crystal & symmetry & case & experiment & method & volume [Å³ per atom] \\
\hline
CaNiRuGe$_2$ & I-4m2 & - & - & DFT (r2SCAN) & 17.1 \\
SrCu$_4$Zn$_8$ & I4/mmm & - & - & r2SCAN+rVV10 & 14.7 \\
BaAg$_2$SnTe$_4$ & I222 & - & - & DFT (r2SCAN) & 34.8 \\
orthorhombic BaCu$_2$Se$_2$ & - & - & volume = 21.75 Å³/atom (diffraction) & DFT (r2SCAN) & 21.6 \\
Co$_3$Ga$_4$ & R-3m & - & - & DFT (r2SCAN) & 12.8 \\
lutetium metaphosphate & Cc & - & LuP3O9 (R-3): volume = 14.67 Å³/atom (100 K, diffraction) & DFT (r2SCAN) & 14.3 \\
La$_3$FeO$_6$ & Cmc2$_1$ & - & - & r2SCAN+U & 15.9 \\
Li6Pt2N3 & Amm2 & - & - & DFT (r2SCAN) & 12.4 \\
MgCdBr$_4$ & C2/m & - & - & hybrid DFT (HSE06) & 32.8 \\
In$_2$AsP & P-4m2 & - & - & hybrid DFT (HSE06) & 27.1 \\
SbTeSe$_4$ & P2/m & - & - & optB86b-vdW & 26.8 \\
Sn$_5$W$_8$O$_{22}$ & P6$_3$/m & - & - & r2SCAN+U & 13.8 \\
Mn$_6$Fe$_7$ & R-3m & - & - & DFT (r2SCAN) & 12.8 \\
TiMo$_3$B$_4$ & Amm2 & - & - & DFT (r2SCAN) & 10.3 \\
In$_2$SbSe & P4/mmm & - & - & r2SCAN+rVV10 & 26.1 \\
TeF4 & P212121 & - & volume = 16.07 Å³/atom (diffraction) & r2SCAN+rVV10 & 14.2 \\
TiAlSi & Cmcm & - & - & DFT (r2SCAN) & 14.9 \\
La$_6$Rh$_3$Pd & P2$_1$/m & - & - & r2SCAN+rVV10 & 28.5 \\
NdMnO4 & I41/amd & - & - & DFT (r2SCAN) & 14.2 \\
Au4Ga & P21/m & - & - & DFT (r2SCAN) & 17.4 \\
Ti6BAs2 & P-62m & - & - & DFT (r2SCAN) & 14.8 \\
Ti$_2$MoHg & P4/mmm & - & - & DFT (r2SCAN) & 17.1 \\
MgIn$_2$Te$_4$ & I-4 & - & - & DFT (r2SCAN) & 36.2 \\
Cd$_3$GaO$_4$ & Pmn2$_1$ & - & - & hybrid DFT (HSE06) & 15.2 \\
K$_2$Hf$_2$O$_5$ & Pnna & - & - & DFT (r2SCAN) & 15.0 \\
YAu$_3$Ga & Pnma & - & - & DFT (r2SCAN) & 19.5 \\
Ba$_5$SrMo$_4$O$_{18}$ & C2 & - & - & hybrid DFT (HSE06) & 14.7 \\
RuRh$_3$ & Pm-3m & - & - & DFT (r2SCAN) & 13.7 \\
CaAg2Se2 & P-3m1 & - & - & r2SCAN+rVV10 & 22.7 \\
ZrCoSn & P-62m & - & volume = 17.48 Å³/atom (diffraction) & DFT (r2SCAN) & 17.6 \\
Y$_{15}$MoPt$_{16}$P$_{16}$ & Fmm2 & spin-unpolarized & - & DFT (r2SCAN) & 18.7 \\
Hf$_5$Sn$_2$ & Cmcm & - & - & DFT (r2SCAN) & 22.4 \\